First-principles data

According to HSE, VWN (P31m) (remark: doubtful: it includes the strain energy of another functional's geometry) has a formation energy per atom of -0.57 eV atom⁻¹. At the HSE level, MnBeZn2O4 (I-42m) (-2.4% uniaxial strain along [110], other dimensions held) shows a theoretical energy band gap of 2.20 eV. According to r2SCAN+D3(BJ)-ATM, Cu2Ga2SeSTe2 (C2) has a formation energy per atom of -0.45 eV atom⁻¹. According to HSE, tetragonal Cs₂NaNbSe₄ (I4̄2m) has a theoretical energy band gap of 2.62 eV. According to r²SCAN, trigonal BaCo₂F₆ (P3̄1m) (+1.6% [112̄0] uniaxial strain) has a lowest optical phonon frequency at Γ (imaginary shown as negative) of 70.19 cm⁻¹. At the PET-OMat-S (machine-learned potential) level, Sc2NbVO7 (Cm) (remark: without LO-TO splitting) shows a highest Γ-point phonon frequency of 934 cm⁻¹. According to GGA-PBEsol, K4GaBr5 (I4) (+3% biaxial strain in the (001) plane) (remark: without LO-TO splitting) has a highest Γ-point phonon frequency of 131 cm⁻¹. At the r²SCAN level, Ca2SnO4 (Pnma) shows a static ε_r of 8.6. According to r²SCAN, tetragonal magnesium germanium phosphide (MgGeP₂) (I4̄2d) has a K_0 of 72 GPa. According to GGA-PBEsol, trigonal SrZrSeO₆ (P312) has a lowest optical phonon frequency at Γ (imaginary shown as negative) of 62.45 cm⁻¹, a ⟨ε_∞⟩ of 3.903, a n_∞ (orientational average) of 1.976 and a birefringence (n_e − n_o) of -0.303. At the r²SCAN level, orthorhombic Y₂InSn (Amm2) shows an electronic density of states near the Fermi level (within about 0.2 eV) of 0.663 states/eV per atom, an average Fermi velocity of 3.889 10⁵ m/s, a Drude plasma energy ħω_p averaged over directions of 3.354 eV and an orientationally averaged ρλ figure of merit of 18.95 10⁻¹⁶ Ω m². At the r²SCAN level, In2PdNi (P4/mmm) (+4.5% shear strain between [001] and [100]) shows a lowest optical phonon frequency at Γ (imaginary shown as negative) of 49.34 cm⁻¹. At the r²SCAN level, hexagonal Cd₂LaZn₃ (P6/mmm) shows a volume per atom of 20.5 Å³/atom. At the GGA-PBEsol level, Hg4SnPb3S4 (P3m1) (remark: doubtful: the gap is so narrow that the bands may be crossed or inverted) shows a theoretical energy band gap of 0.02 eV. At the MACE-MPA-0 (machine-learned potential) level, orthorhombic WVC₂ (Pmm2) shows a lowest optical phonon frequency at Γ (imaginary shown as negative) of 175.1 cm⁻¹. According to WC, orthorhombic Y₂Ir₂Cu (Immm) has an electronic density of states near the Fermi level (within about 0.2 eV) of 0.596 states/eV per atom. At the HSE level, WMoO4 (Imm2) shows a theoretical energy band gap of 0.00 eV. At the HSE level, Ti2AlN (P63/mmc) (-1% uniaxial strain along [1-100]) shows a volume per atom of 12.8 Å³/atom. At the HSE level, trigonal SrFe₂O₆ (P3̄1m) (with the lattice vectors of SrRu₂O₆) shows a theoretical energy band gap of 1.30 eV. According to MACE-MPA-0 (machine-learned potential), Ti3Au (P4/mmm) (on the lattice of Ti3Cu) (remark: without LO-TO splitting) has a highest Γ-point phonon frequency of 303 cm⁻¹. At the r²SCAN level, zircon-type LuPO4 (I41/amd) (+1.5% uniaxial strain along [001]) shows a lowest optical phonon frequency at Γ (imaginary shown as negative) of 123.9 cm⁻¹, a κ_l,avg (300 K) of 13.13 W/m-K, a basal-plane (⊥ c) lattice thermal conductivity at room temperature of 12.41 W/m-K, a c-axis component of the lattice thermal conductivity tensor at room temperature of 14.57 W/m-K and a mean phonon thermal conductivity κ_ph at room temperature, excluding phonon-isotope scattering of 13.15 W/m-K. In the lab, unstrained LuPO4 (I41/amd) shows a thermal conductivity of 11.97 W/(m K) (polycrystal, 98% dense, 293 K, from thermal diffusivity and specific heat). According to GGA-PBEsol, rhombohedral ordered In₀.₂₅Al₀.₇₅P₀.₂₅Sb₀.₇₅ (R3m) (uniaxial ε_[112̄0] = -3%, ε_⊥ = 0) has a theoretical energy band gap of 0.24 eV. At the r²SCAN level, orthorhombic NiZnGe (Imma) shows a calculated density of 7.359 g/cm³, an average nearest-neighbour interatomic distance of 2.438 angstrom, a cell length a of 5.296 angstrom, a b lattice parameter of 5.718 angstrom, a c lattice constant of 5.863 angstrom and an average Ge-site bond length (10 nearest neighbors) of 2.663 angstrom. According to SevenNet-l3i5+D3(BJ) (machine-learned potential), trigonal Bi₄As₂Se₃ (P3̄m1) (remark: without LO-TO splitting) has a highest Γ-point phonon frequency of 184 cm⁻¹.